* Ca3V2O7 (I4/mmm): PBEsol density of states within about 0.4 eV of the Fermi level 0.288 states/eV per atom, spin polarisation near the Fermi level 2.05 %, largest spin moment on one atom 0.063 μB
* CdZn2Te3 (P3m1): PBEsol lowest optical phonon at the zone centre (negative if imaginary) 30.27 cm⁻¹
* ordered Hg0.25Cd0.75Se0.5Te0.5 (R3m), biaxially strained by -3% in the (10-10) plane, cell otherwise fixed: HSE06 mean distance to the nearest neighbour 2.660 Å, shortest distance from Te to its first shell of neighbours 2.744 Å, longest distance from Te to its first shell of neighbours 2.786 Å
* HgCu3S3Te (P3m1): PBEsol density 6.294 g/cm³, mean distance to the nearest neighbour 2.283 Å, lattice constant a 3.767 Å, lattice constant c 13.20 Å, mean distance from the Cu site to its 4 nearest neighbours 2.339 Å
* TaWSSe3 (P-3m1), P = 8 GPa: MN12-SX calculated band gap 0.00 eV
* Pt3Sn (Fm-3m): HSE06 volume 16.4 Å³ per atom [lab value: Pt3Sn (Pm-3m): volume 16.00 Å³/atom (diffraction)]
* Pt3AgCu2Al2 (Pmmm): rMGGAC density of states within about 0.2 eV of the Fermi level 0.226 states/eV per atom
* C17Fe5PtO16 (P-1): r²SCAN+D3(BJ) energy of formation -0.65 eV per atom
* ordered In0.25Al0.75As0.125P0.125Sb0.75 (Cm), -1.5% (001) biaxial strain: revTPSS calculated band gap 0.25 eV
* NiAs-type MgTe (P63/mmc), +4.5% biaxial strain in the (0001) plane: LDA volume 27.2 Å³ per atom [lab value: unstrained MgTe (P63mc): volume 32.42 Å³/atom (diffraction)]
* ordered Ag2GeS2Te0.5Se0.5 (Cm), +1% (001) biaxial strain: AM05 mean electron mass 0.10 electron masses
* Ca2Ti2SnO8 (C2/m): r²SCAN+rVV10 volume 12.8 Å³ per atom
* Hg3Sn3S2Te4 (P4mm): r2SCAN density of states within about 0.4 eV of the Fermi level 0.302 states/eV per atom
* Ca3Fe2O5Br2 (I4/mmm), biaxially strained by -4.5% in the (001) plane, cell otherwise fixed: rev-vdW-DF2 density of states within about 0.4 eV of the Fermi level 0.449 states/eV per atom, spin polarisation near the Fermi level -56.94 %, largest spin moment on one atom 2.089 μB
* ordered In0.2Ga0.2Al0.6Sb (R3m), +1.5% (0001) biaxial strain: HSE06 calculated band gap 0.73 eV
* ZrPdAl (Imma): PET-MAD-S 1.6 (machine-learned potential) (remark: without LO-TO splitting) top optical phonon 413 cm⁻¹
* CsAuHgTe2 (Cmme): MACE-MPA-0 (machine-learned potential) (remark: without LO-TO splitting) top optical phonon 186 cm⁻¹
* BaAg2GeSSe3 (Cm): r2SCAN calculated smallest direct gap 1.005 eV
* BaNa2GeSSe3 (Cmc21): r2SCAN energy of formation -1.33 eV per atom
* TaIrCu4 (F-43m): HSE06 energy of formation -0.14 eV per atom
* Mg4Zn3O7 (R3m): MACE-MPA-0+D3(BJ) (machine-learned potential) shear modulus (Hill average) 90.22 GPa, Young's modulus (Hill average) 229.9 GPa, energy relative to the R-3m order with 14% unlike pairs -0.552 meV/atom, Poisson's ratio (Hill average) 0.274, longitudinal speed of sound in a polycrystal 7.610 km/s, transverse speed of sound in a polycrystal 4.245 km/s
* stannite Cu2HgSnTe4, -2.4% [001] uniaxial strain: HSE06 calculated smallest direct gap 0.390 eV
* Co3PtNi2 (P3m1): N12 net moment 1.05 μB per atom
* ordered ZnGeP0.5As1.5 (P1), atomic ordering with P1 symmetry: r2SCAN volume 22.0 Å³ per atom